DFT results

1. Bi [C2/m]: DFT (PBEsol) volume 32.3 Å³/atom; vs lab value: Bi (R-3m): volume 35.38 Å³/atom (diffraction)
2. ordered Sn0.5Ge0.5O2 [Cmmm]: DFT-LDA volume 10.5 Å³/atom
3. HfTiS4 [P-4m2], at 12 GPa: DFT (PBE) volume 17.6 Å³/atom
4. ordered PdNiGe0.5Si1.5 [Pm], -0.75% axial strain in the [001] direction: DFT (PBE) volume 14.0 Å³/atom
5. stibiocolumbite (SbNbO4), +1% equibiaxial strain in (001): DFT (PBEsol) volume 13.7 Å³/atom; vs lab value: unstrained SbNbO4 (Pna21): volume 13.47 Å³/atom (diffraction)
6. VCrSe2 [C2/m]: DFT (PBE) volume 18.1 Å³/atom
7. MnGe4Se2Te3 [I4mm], +1% axial strain in the [001] direction: DFT (PBE) volume 25.3 Å³/atom
8. ScInY2O6 [R3]: DFT (PBEsol) volume 13.1 Å³/atom
9. NbW3Te8 [Pmm2]: optB88-vdW volume 27.6 Å³/atom
10. Cd4Al6O12S [I-43m], -1% axial strain in the [111] direction: DFT (PBE) volume 15.5 Å³/atom
11. FeCo7 [Cmm2], -2% axial strain in the [010] direction: DFT (PBE) volume 10.8 Å³/atom
12. RuTaTe4 [P2/m]: rev-vdW-DF2 volume 26.2 Å³/atom